First-principles data

| crystal | space group | case | method | remark | result | expt. |
|---|---|---|---|---|---|---|
| orthorhombic Y₂PF₃ | Cmmm | under 4 GPa pressure | r2SCAN | - | first-shell F bond distance (max.) 2.164 Å; volumetric change -5.600 % | - |
| hedenbergite (CaFeSi₂O₆) | - | -2.25% [001] uniaxial strain | PET-OMat-S (machine-learned potential) | - | mean atomic volume 11.6 Å^3/atom | unstrained CaFeSi2O6 (C2/c): volume 11.35 Å³/atom (diffraction) |
| trigonal YScGaN₃ | P3m1 | - | PBE | - | conduction-band effective mass 0.37 m0 | - |
| NaOH | Pbcm | - | PBE | - | mass density 2.195 g/cm^3; mean nearest-neighbor separation 1.439 Å; lattice parameter along the a axis 3.200 Å; lattice constant b 6.041 Å; cell length c 6.262 Å; minimum pair distance r_min around Na sites 2.365 Å | NaOH (Cmcm): density 2.03 g/cm³ |
| monoclinic W₂CO | Cc | under 6 GPa pressure | PBE | - | first-shell O bond distance (max.) 2.370 Å; volumetric change -2.151 % | - |
| tetragonal Sn₃SSeTe | I4mm | +2% biaxial strain parallel to (100), zero out-of-plane strain | CHGNet 0.3.0 (machine-learned potential) | - | E(ε) − E(0) 3.919 meV per atom; average in-plane stress (tensile positive) 0.994 GPa | - |
| hexagonal In₂GaAlO₆ | P6̄m2 | - | revPBE+D3(BJ) | - | conduction-band effective mass 0.23 m0 | - |
| orthorhombic YFeCu | Imma | biaxially strained by +2% in the (001) plane | PBEsol | - | total magnetic moment per atom 0.48 μB per atom | - |
| cubic Mg₂Si | Fm3̄m | - | SevenNet-0+D3(BJ) (machine-learned potential) | - | mean atomic volume 20.6 Å^3/atom | volume 21.34 Å³/atom (diffraction) |
| orthorhombic GeHf₂O₆ | C222 | - | r2SCAN | doubtful: it includes the strain energy of another functional's geometry | enthalpy of formation -2.93 eV atom⁻¹ | - |
| TiNbC2 | P4/mmm | - | r2SCAN | - | compression modulus 290 GPa | - |
| monoclinic Ga₂Al₂PSb₃ | Pm | biaxially strained by +1.5% in the (001) plane | PBE0 | - | computed minimum vertical band gap 1.049 eV | - |
| rhombohedral ZnGeO₃ | R3̄ | in the ZnSnO₃ lattice | PBE | - | frequency of the lowest Γ-point optical mode (negative values denote imaginary frequencies) 37.83 1/cm | - |
| rhombohedral TaWCo₃Cu | R3m | biaxially strained by +1% in the (0001) plane | MACE-MPA-0 (machine-learned potential) | - | mean atomic volume 12.7 Å^3/atom | - |
| orthorhombic VPdNi | Imm2 | - | PET-OMat-S (machine-learned potential) | - | mean atomic volume 13.0 Å^3/atom | - |
| monoclinic CdSnCl₄ | C2/m | - | WC | - | hole effective mass (harmonic mean over directions) 1.691 m0 | - |
| HfSTe | - | 2D sheet, biaxially strained in plane by +0.5% | LDA | - | E_vac − E_F 4.96 eV | - |
| trigonal InAl₂Bi₃ | P3m1 | - | PET-OMat-S (machine-learned potential) | - | elastic stiffness coefficient c44 15.39 GPa; ν_H 0.285; polycrystalline longitudinal sound velocity 3.076 km/s; S-wave velocity of the polycrystalline material 1.687 km/s; Debye temperature from elastic wave velocities 169.9 K | - |
| rhombohedral Cu₃FeSi₄ | R3 | - | PBE | - | mass density 5.970 g/cm^3; mean nearest-neighbor separation 2.419 Å; lattice parameter along the a axis 6.755 Å; cell length c 7.577 Å; ⟨d⟩ from the Cu site to its 13 NNs 2.678 Å | - |
| tetragonal Ca₃Ga₂O₅Cl₂ | I4/mmm | -1% [110] uniaxial strain | PBE+D3(BJ) | - | computed electronic band gap 2.60 eV | - |
| orthorhombic Fe₃Co₅ | Pmm2 | - | EAM (force field) | - | modulus of rigidity (Hill average) 64.92 GPa; VRH-averaged elastic modulus E 175.1 GPa; ν_H 0.348; polycrystalline longitudinal sound velocity 5.730 km/s; S-wave velocity of the polycrystalline material 2.763 km/s; Debye temperature from elastic wave velocities 412.3 K | - |
| InScN2 | R3m | - | PET-MAD-S 1.6+D3(BJ) (machine-learned potential) | - | compression modulus 138 GPa | - |
| Sb2Te3 | R-3m | - | PBE+D3 | - | mean atomic volume 32.8 Å^3/atom | volume 31.97 Å³/atom (302 K, diffraction) |
| SnO2 | P6222 | - | LDA | - | mean atomic volume 21.4 Å^3/atom | SnO2 (P42/mnm): volume 11.92 Å³/atom (diffraction) |